With HSE, we obtain for substitutional magnesium on the zinc site (4-fold site) in Zn2Co3O8 [P6_3mc, hexagonal] (1 in 4) a calculated max. energy gap near EF of 1.739 eV, a calculated energy gap between occupied and unoccupied states of 1.739 eV, a total magnetic moment per cell of 6 μB and a maximum atom-resolved spin moment of 0.801 μB. With HSE06@PBE, we obtain for a sheet of H2P2ZrO6 [P-3m1, trigonal] (2 layers) a calculated lowest direct band-gap energy E_dir of 6.397 eV. With GGA-PBEsol, we obtain for Nb2HfCN2 [C2/m, monoclinic] an electronic DOS in a window of about ±0.4 eV centered on the Fermi energy of 0.397 states/eV per atom. Calculations on W2Ta(001) surface [Fmmm, orthorhombic] (6.8 Å film) with r²SCAN (remark: doubtful: it includes the strain energy of another functional's geometry) yield a γ_surf of 3.65 J/m². Calculations on PbSi5C6 [Cm, monoclinic] with GFN1-xTB (tight binding) yield a hole effective mass mh* harmonically averaged over directions of 1.386 m0. With PET-OMAD-S (machine-learned potential), we obtain for a neutral nitrogen vacancy in Ga2NP [P3m1, trigonal] (36-atom cell, from the pure elements) a formation energy of 1.78 eV. Calculations on a sheet of Sn3Ge5S3Se5 [Pm] (2 layers) with rev-vdW-DF2 (remark: doubtful) yield an E_vac − E_CBM of 4.19 eV. With AM05, we obtain for Al2In2P3As [Cm, monoclinic] a calculated band gap Eg of 1.29 eV. With r²SCAN, we obtain for a neutral F interstitial in Mo3ReS7Te [P3m1] (36-atom cell, from the pure elements) (remark: doubtful: it includes the strain energy of another functional's geometry) a formation energy of -2.11 eV. Calculations on substitutional silicon on the arsenic site (site 1 of 5) in Ga2In4As5Sb [P3m1, trigonal] (6.67% Si) with GGA-PBE yield a cell parameter a of 4.324 angstrom, a lattice constant c of 21.15 angstrom, an average distance from the impurity site to the 4 nearest atoms of 2.541 angstrom and a ΔV/V (per-atom volumes) of -0.243 %. Calculations on a neutral germanium antisite on the silicon site (next to 3 Ge and 1 Sn) in ordered Sn0.1Ge0.7Si0.2 [Cm, monoclinic] (40-atom cell) with r²SCAN yield an average outward movement of the atoms coordinating the defect site of 0.034 angstrom and a maximum host-atom displacement Δr_max of 0.043 angstrom. Calculations on Si-I(001) surface (8.2 Å film, hydrogen-capped) with AM05 yield an E_vac − E_CBM of 3.65 eV. Calculations on a (010) film of ordered W0.5Mo0.5 (about 9 Å thick ({110} on the underlying cubic axes), with Ta for the outermost Mo) with SCAN yield an E_vac − EF of 4.85 eV. With rev-vdW-DF2, we obtain for VOCl [Pmmn, orthorhombic] a formation enthalpy of -1.97 eV/atom. Experiment gives VOCl (Pmmn) a formation enthalpy of -607 kJ/mol (298 K). Calculations on Sn2PdNiZr2 [P-4m2, tetragonal] with GGA-PBE yield a density ρ of 7.861 g/cc, an average nearest-neighbor distance of 2.693 angstrom, an avg. distance from Ni to its 8 NNs of 2.685 angstrom and an avg. distance from Pd to its 8 NNs of 2.750 angstrom. With GGA-PBEsol, we obtain for orthorhombic NiGe [Pnma, orthorhombic] a mean atomic volume of 13.1 A^3/atom. Experimentally, it has a volume of 13.40 Å³/atom (diffraction).